Computed values

crystal  space group  case  observed  theory  remark  result
6R-CaSi2  R-3m  neutral Si vacancy (site 1 of 2), 24-atom cell  -  GGA-PBEsol  -  electronic DOS in a window of about ±0.4 eV centered on the Fermi energy 0.263 states/eV per atom
BiOCl  -  nanosheet  -  RPBE  -  IP 7.2 eV
YNbO4  P2/c  neutral Y vacancy, 24-atom cell  -  GGA-PBEsol  -  net μ_spin per cell 3 μ_B; maximum atom-resolved spin moment 0.447 μ_B
PdRbCsBr6  F-43m, cubic  -  -  r²SCAN  doubtful  directionally averaged hole effective mass (harmonic mean) 1.256 m₀
GaIn3Sb4  P-43m, cubic  -  -  WC  -  speed of sound (longitudinal, polycrystalline) 3.641 km s⁻¹; polycrystalline transverse sound velocity 1.967 km s⁻¹; Debye characteristic temperature from elastic data 202.5 K
NbWS4  Cm  sheet, 1 layer  -  PBE+D3(BJ)  -  cleavage energy 0.6 J/m^2
Au3Pt5  I4/mmm, tetragonal  -  -  EAM (force field)  -  V/N 17 Å3/atom
ZnCdNBr  R3m, rhombohedral  (11-20) surface plane, 3.5 Å thick layer  -  GGA-PBE  -  calculated electronic band gap 0.4 eV
MoNbAs2  P2_1/m, monoclinic  -  -  DFT-LDA  -  electronic DOS in a window of about ±0.2 eV centered on the Fermi energy 0.578 states/eV per atom
In2AlSb3  I-4m2  -  -  HSE06@PBE  -  calculated direct band gap 0.771 eV
pyrite CoS2  -  (001) surface plane, 10.8 Å thick layer  -  GGA-PBEsol  -  average nearest-neighbor distance 2.173 Å; film thickness t from the outermost nuclear positions 9.412 Å; shortest interatomic contact 2.160 Å
L10 PtNi  P4/mmm, tetragonal  -  Ni0.5Pt0.5 (alloy, Fm-3m): ordered moment 0.28 μB (for Ni, magnetic diffuse neutron scattering)  GGA-PBEsol  -  electronic DOS in a window of about ±0.4 eV centered on the Fermi energy 1.433 states/eV per atom; spin polarization around the Fermi energy -37.58 %; maximum atom-resolved spin moment 0.727 μ_B
VNbAs4  Cm, monoclinic  (010) surface plane, 5.0 Å thick layer  -  PET-OMat-S (machine-learned potential)  -  surface energy 1.3 J/m^2
Fe2Si  I4/mmm, tetragonal  -  -  GGA-PBEsol  -  lattice parameter a 2.661 Å; unit-cell parameter c 8.798 Å
WSiC2  P6_3mc, hexagonal  (10-10) surface plane, 13.4 Å thick layer  -  GGA-PBE  -  vacuum work function 4.4 eV
rock-salt LaAs  Fm-3m  Sr substituting for La, 1 in 27  -  revPBE  doubtful  electronic DOS in a window of about ±0.4 eV centered on the Fermi energy 0.199 states/eV per atom